compound, symmetry, system, theory, remark, result, experiment
Li3LaBi2 intermetallic, -, "thin (10-10)-oriented layer, t ≈ 12 Å, outermost Li atoms replaced with In", HSE06, doubtful: this k-mesh is coarse for a metal, work function 4.7 eV, -
AgCuIn4 intermetallic, I422, -, PBEsol, -, mean atomic volume 20 Å³/atom, -
HfTi3N2 (hafnium titanium nitride), Amm2, "Sn replacing Ti (site 2 of 2), 8.33% Sn-doped", LAK, -, density of electronic states g(E) within roughly 0.4 eV on either side of the Fermi level 0.461 states/eV per atom, -
Si3C2Ge, Imm2, "(1 0 0)-oriented surface, 9.7 Å thick film", PBE+D3(BJ), doubtful: it includes the strain energy of another functional's geometry, specific surface energy 1.6 J/m², -
TaMo2Cu2Al6, Cm, -, r2SCAN, -, density of electronic states g(E) within roughly 0.4 eV on either side of the Fermi level 0.425 states/eV per atom, -
γ-GaSe, R3m, "sheet, 1 layer", r2SCAN+D3(BJ), -, calculated smallest valence-to-conduction band gap at the same k-point 2.653 eV, "GaSe (R3m): band gap = 2.3 eV (film, doped, 3 layers, 77 K, Scanning tunnelling spectroscopy)"
Sr11In3Al4 intermetallic, Fm-3m, "neutral In antisite on the Sr site (6-fold site), vs. pure elements, 36 atoms/cell", SevenNet-l3i5 (machine-learned potential), -, E_f 0.5 eV, -
K2MgH4 (potassium magnesium hydride), I4/mmm, "O replacing H (2-fold site), +3.6% equibiaxial strain parallel to (001), O doping level 12.5%", LDA, -, net spin magnetization integrated over the cell 1 μB; largest atomic spin magnetic moment 0.150 μB, -
rock-salt ZnO, Fm-3m, "(001) surface, 4.3 Å film", PBEsol, -, specific surface energy 0.7 J/m², -
Tl3AsSe3, R3m, "neutral Se antisite on the As site, vs. pure elements, 28 atoms/cell", PBE, -, E_f 1.1 eV, -
NiCoO2 (nickel cobalt oxide), R-3m, "Bi replacing Co, site fraction 1/7", PBEsol, -, lattice parameter a 2.896 Å; unit-cell edge length c 16.80 Å; average bond length at the dopant site (6 nearest neighbors) 2.223 Å; per-atom volume change ΔV/V_0 9.248 %, -
Ti6CN5, P2/m, "P substituting for N (site 3 of 3), 10% P", BLYP, -, density of electronic states g(E) within roughly 0.4 eV on either side of the Fermi level 0.393 states/eV per atom, -
TeSe, P4/mmm, -, PBE, -, ΔE_f 0.1 eV/atom, -
galena (PbS), -, "neutral Pb antisite on the S site, 54-atom host supercell", PBE, "doubtful: the moment doesn't fit the electron count, so bands are partly filled on this k-mesh", net spin magnetization integrated over the cell 0.999 μB; largest atomic spin magnetic moment 0.325 μB, -
Nb2WVO8, Cmm2, "(010) surface, 10.2 Å film", PBEsol, not the ground state, specific surface energy 1.0 J/m², -
zinc-blende HfC, F-43m, "(1 1 0)-oriented surface, 3.6 Å thick film", LDA, -, ionization potential 4.1 eV, -
BiSbTe3, -, 2D sheet, SCAN, -, conduction band minimum below the vacuum level 4.3 eV, -
HfZrSe2Te2, Cm, -, PBE+D3(BJ), -, mean atomic volume 26 Å³/atom, -
Hf2CO, R-3m, "(10-10) surface, 3.7 Å film", PBEsol, -, specific surface energy 2.6 J/m², -
marcasite-type OsP2, -, "(0 1 0)-oriented surface, 8.8 Å thick film", LAK, -, ionization potential 5.5 eV, -
Hf4ZrSe10 (hafnium zirconium selenide), C2/m, "2D sheet, 1L", LDA, doubtful, conduction-band effective mass 0.36 m_0, -
Pd2TeSe3, P21, "neutral Se-site vacancy (site 2 of 3), 24-atom host supercell", PBE, -, calculated largest spacing between adjacent energy levels near the Fermi level 0.320 eV; calculated electronic gap between occupied and empty levels 0.320 eV, -
β-FeB, Pnma, "(0 0 1)-oriented surface, 6.0 Å thick film", PBE, -, specific surface energy 2.7 J/m², -
B20 CoSi, P213, "(001) surface, 8.8 Å film", WC, -, work function 4.4 eV, CoSi (P213): work function = 4.87 eV (polycrystal)